DFT results

Q: What does HSE06+D3(BJ) give for C4H5NO4Te (P-1) (remark: doubtful: it relaxed to a cell whose proportions differ from the given one's by over 8%)?
A: The average volume per atom is 11.1 Å3/atom.

Q: What does r2SCAN meta-GGA give for trigonal ZrTaCSn (P3m1) (ordered, space group P3m1, 17% unlike pairs)?
A: The electronic density of states near the Fermi level (within about 0.4 eV) is 0.437 states/eV per atom.

Task: estimate the MS1 result for orthorhombic TaMnNi5Rh intermetallic (Pmmm) (-1.6% [010] uniaxial strain).
Answer: average volume per atom 11.9 Å3/atom

Task: estimate the DFT (PBEsol) result for fcc Ir (Fm-3m).
Answer: average volume per atom 14.1 Å3/atom
In the lab, it shows a volume of 14.15 Å³/atom (diffraction).

Q: What does DFT (PBEsol) give for MoReS2Te2 (Imm2) (-0.8% biaxial strain in the (001) plane)?
A: The average volume per atom is 21.2 Å3/atom.

Task: estimate the DFT-LDA result for SnTe2 (P63mc) (+3% uniaxial strain along [0001], other dimensions held).
Answer: electronic density of states near the Fermi level (within about 0.2 eV) 0.534 states/eV per atom

Q: What does DFT-LDA give for trigonal titanium tin platinum selenide (TiSnPtSe6) (P3m1)?
A: The electronic density of states near the Fermi level (within about 0.2 eV) is 0.219 states/eV per atom.

Q: What does r2SCAN meta-GGA give for hexagonal nickel copper germanide (Ni6CuGe) (P-6m2) (+3% [1-100] uniaxial strain)?
A: The electronic density of states near the Fermi level (within about 0.2 eV) is 0.938 states/eV per atom, the spin polarisation in the vicinity of the Fermi level is -59.39 % and the max. atomic spin moment ms is 0.445 Bohr magnetons.

Task: estimate the DFT (PBEsol) result for monoclinic V2FeCo3 intermetallic (C2).
Answer: average volume per atom 11.0 Å3/atom

Task: estimate the r²SCAN+D3(BJ) result for tetragonal XeCl2 (I4/mmm).
Answer: average volume per atom 43.4 Å3/atom

Q: What does DFT (PBEsol) give for hexagonal Nb3V3Ge2Si (P-62m) (FM state)?
A: The average volume per atom is 14.9 Å3/atom.

Q: What does DFT (PBEsol) give for a sheet of tin sulfide (SnS2)?
A: The VBM depth below vacuum is 6.74 eV.

Task: estimate the SCAN0 result for cubic Ga4As3Bi (P-43m).
Answer: average volume per atom 24.3 Å3/atom

Task: estimate the SOGGA result for NbIr2Al (Fm-3m).
Answer: average volume per atom 14.9 Å3/atom

Q: What does r2SCAN meta-GGA give for tetragonal Ge3SnSe2Te2 (P4mm)?
A: The direction-averaged hole mass mh (harmonic mean) is 0.058 m_0.

Q: What does PET-OMat-S (machine-learned potential) give for V2RuNi3 (P4/mmm)?
A: The average volume per atom is 12.1 Å3/atom.